{"compound": "B1 NaCl", "method": "DFT-LDA", "remark": "without LO-TO splitting", "highest-frequency Γ mode without LO–TO splitting [cm^-1]": 190, "experimental value": "NaCl (Fm-3m): highest zone-centre phonon = 164 cm⁻¹ (film, far-infrared transmission)"}
{"compound": "stishovite (SiO2)", "space_group": "P42/mnm, No. 136", "system": "-2% uniaxial deformation along [110]", "method": "GGA-PBEsol", "remark": "without LO-TO splitting", "highest-frequency Γ mode without LO–TO splitting [cm^-1]": 953, "experimental value": "unstrained SiO2 (rutile (stishovite), P42/mnm): highest zone-centre phonon = 967 cm⁻¹ (Raman scattering)"}
{"compound": "AuCs", "space_group": "Pm-3m, No. 221", "system": "-3.6% uniaxial deformation along [001]", "method": "GGA-PBEsol", "remark": "without LO-TO splitting", "highest-frequency Γ mode without LO–TO splitting [cm^-1]": 62}
{"compound": "L12 InAg3", "system": "under biaxial strain of -1.5% in the (001) plane", "method": "GGA-PBEsol", "remark": "without LO-TO splitting", "highest-frequency Γ mode without LO–TO splitting [cm^-1]": 160}
{"compound": "osbornite (TiN)", "system": "-2.4% uniaxial deformation along [110]", "method": "GGA-PBEsol", "remark": "without LO-TO splitting", "highest-frequency Γ mode without LO–TO splitting [cm^-1]": 565}
{"compound": "CuIrMo2", "space_group": "Pmm2, No. 25", "method": "GGA-PBEsol", "remark": "without LO-TO splitting", "highest-frequency Γ mode without LO–TO splitting [cm^-1]": 254}
{"compound": "rock-salt PbSe", "space_group": "Fm-3m", "system": "at 4 GPa", "method": "GGA-PBE", "remark": "without LO-TO splitting", "highest-frequency Γ mode without LO–TO splitting [cm^-1]": 66, "experimental value": "PbSe (Fm-3m) at ambient pressure: zone-centre TO phonon = 44 cm⁻¹ (300 K)"}
{"compound": "CaZn2As2", "space_group": "P-3m1", "method": "GGA-PBEsol", "remark": "without LO-TO splitting", "highest-frequency Γ mode without LO–TO splitting [cm^-1]": 214}
{"compound": "ScSe", "space_group": "Fm-3m, No. 225", "system": "in the LaSe lattice", "method": "GGA-PBEsol", "remark": "without LO-TO splitting", "highest-frequency Γ mode without LO–TO splitting [cm^-1]": 80}
{"compound": "Li3As", "space_group": "P63/mmc, No. 194", "system": "+1% uniaxial deformation along [0001]", "method": "GGA-PBEsol", "remark": "without LO-TO splitting", "highest-frequency Γ mode without LO–TO splitting [cm^-1]": 453}
{"compound": "A15 IrV3", "space_group": "Pm-3n, No. 223", "method": "GGA-PBEsol", "remark": "without LO-TO splitting", "highest-frequency Γ mode without LO–TO splitting [cm^-1]": 334}
{"compound": "AlBP2", "space_group": "R3m, No. 160", "method": "PET-MAD-S 1.6 (machine-learned potential)", "remark": "without LO-TO splitting", "highest-frequency Γ mode without LO–TO splitting [cm^-1]": 712}